| Crystal | Symmetry | Case | Functional | Remark | Result | experiment |
|---|---|---|---|---|---|---|
| RbNaLi$_2$Se$_2$ | P4mm | - | HSE06 | - | theoretical VBM–CBM gap 2.91 eV | - |
| Y$_3$ZnNiCuAl$_3$ | P$\bar{6}$ | - | PBEsol | - | E$_{form}$ -0.53 eV per atom | - |
| Ca$_2$YZn$_3$ | P4/mmm | - | HSE06 | - | near-Fermi-level density of states (DOS, window half-width ≈ 0.2 eV) 0.599 states/eV per atom | - |
| Ag$_2$HgBr$_2$I$_2$ | P1 | - | PET-OMat-S (machine-learned potential) | - | E$_{form}$ -0.47 eV per atom | - |
| BaGaNbO$_5$ | C2/c | - | DD-RSH-CAM | - | theoretical VBM–CBM gap 5.73 eV | - |
| scheelite-type CaMoO$_4$ | I4$_1$/a | - | HSE06 | - | theoretical VBM–CBM gap 5.05 eV | band gap = 3.87 eV (powder, optical band gap) |
| Ga$_2$AlP$_2$Sb | P3m1 | - | HSEsol | - | theoretical VBM–CBM gap 0.47 eV | - |
| CdHf$_3$N$_4$ | Pm$\bar{3}$m | - | PBEsol | - | E$_{form}$ -1.37 eV per atom | - |
| Zn2STe | R3m | +1.8% shear strain between [0001] and [1-100] | HSE06 | - | theoretical VBM–CBM gap 1.24 eV | unstrained ZnS0.5Te0.5 (alloy): band gap = 2.36 eV |
| VMo$_3$N$_4$ | P$\bar{6}$m2 | +1.2% shear strain between [0001] and [1-100] | HISS | - | near-Fermi-level density of states (DOS, window half-width ≈ 0.2 eV) 0.266 states/eV per atom | - |
| Ge$_2$As$_2$Te$_5$ | P$\bar{3}$m1 | - | HSE06 | - | theoretical VBM–CBM gap 0.52 eV | - |
| Mg3Nd | Fm-3m | - | SOGGA | - | lowest optical phonon frequency at Γ (imaginary shown as negative) 167.7 cm⁻¹ | - |
| Mg$_2$ZnO$_3$ | I4/mmm | +2.4% uniaxial strain along [110] | r2SCAN | - | energy difference ΔE with respect to the unstrained lattice 3.405 meV/atom; uniaxial stress σ (positive in tension) 4.757 GPa | - |
| MgZn4HgSe4Te2 | Cm | - | HSE06 | doubtful: it includes the strain energy of another functional's geometry | MgZn$_5$Se$_4$Te$_2$–MgHg$_5$Se$_4$Te$_2$ mixing energy (P31m endmembers as reference) 6.130 meV/atom | - |
| TiCoIrAl | Pmmm | on the lattice of TiCoNiAl | HLE17 | - | near-Fermi-level density of states (DOS, window half-width ≈ 0.2 eV) 0.386 states/eV per atom; average Fermi velocity 4.038 10⁵ m/s; spin polarization around the Fermi energy 68.53 %; maximum local spin moment 1.106 Bohr magnetons | - |
| MgCd$_4$S$_5$ | R3m | - | PET-MAD-S 1.6 (machine-learned potential) | - | elastic constant C$_{44}$ 13.87 GPa; Poisson's ratio ν$_H$ in the Hill approximation 0.379; longitudinal sound speed in the polycrystalline material 4.359 km/s; S-wave velocity of the polycrystalline material 1.923 km/s; Debye temperature derived from elastic moduli 221.5 K | - |
| Y$_2$SeS | R3m | - | MACE-MPA-0 (machine-learned potential) | - | E$_{form}$ -1.89 eV per atom | - |
| HfTeH2 | R3m | - | r2SCAN | - | bulk modulus 97 GPa | - |
| Hg$_5$SSe$_4$ | I$\bar{4}$ | - | PBEsol | - | lowest optical phonon frequency at Γ (imaginary shown as negative) 23.32 cm⁻¹; average κ$_L$ at 300 K 0.975 W m-1 K-1; lattice thermal conductivity perpendicular to the c axis at 300 K 0.977 W m-1 K-1; lattice thermal conductivity in the c direction at 300 K 0.970 W m-1 K-1; lattice thermal conductivity (κ$_{xx}$ + κ$_{yy}$ + κ$_{zz}$)/3 at 300 K with one isotope per element 0.976 W m-1 K-1 | - |
| Y$_3$AuZn$_2$ | P$\bar{3}$m1 | - | r2SCAN | - | E$_{form}$ -0.58 eV per atom | - |
| ZnAlBO$_4$ | I$\bar{4}$ | +1.6% biaxial strain in the (001) plane, other dimensions held | r2SCAN | - | low-frequency dielectric constant 7.1 | - |
| SrAl | I4/mmm | on the lattice of BaAl | rMGGAC | - | near-Fermi-level density of states (DOS, window half-width ≈ 0.2 eV) 0.603 states/eV per atom | - |
| LaNiAs | P63/mmc | - | r2SCAN | - | lowest optical phonon frequency at Γ (imaginary shown as negative) 78.09 cm⁻¹ | - |
| Cu$_2$HfP$_2$ | P$\bar{3}$m1 | at 8 GPa | r2SCAN+rVV10 | - | volume per atom 14.3 A^3/atom | - |
| SrMg$_6$Ga$_2$ | P4/mmm | - | SCAN | - | E$_{form}$ -0.22 eV per atom | - |
| GeSiC2 | P-4m2 | +3% biaxial strain in the (001) plane, other dimensions held | GFN1-xTB (tight binding) | - | energy difference ΔE with respect to the unstrained lattice 26.42 meV/atom; mean biaxial stress (tension positive) 11.27 GPa | - |
| K$_2$CdSnS$_4$ | I$\bar{4}$2m | - | r2SCAN | - | low-frequency dielectric constant 8.5 | - |
| L10 AuCu | - | +1% uniaxial strain along [100] | r2SCAN | - | lowest optical phonon frequency at Γ (imaginary shown as negative) 135.8 cm⁻¹ | - |
| CdI2-type SiS$_2$ | - | - | LDA | - | theoretical VBM–CBM gap 1.22 eV | - |
| CePdBi | P6$_3$/mmc | on the lattice of CePdSb | LDA | - | near-Fermi-level density of states (DOS, window half-width ≈ 0.2 eV) 3.587 states/eV per atom; spin polarization around the Fermi energy 83.62 %; maximum local spin moment 0.814 Bohr magnetons | - |
| CaAuBi | P6$_3$mc | - | HSE06 | - | near-Fermi-level density of states (DOS, window half-width ≈ 0.2 eV) 0.040 states/eV per atom | - |
| Mg4PdTl | I422 | - | HSE06 | without LO-TO splitting | highest Γ-point phonon frequency 253 cm⁻¹ | - |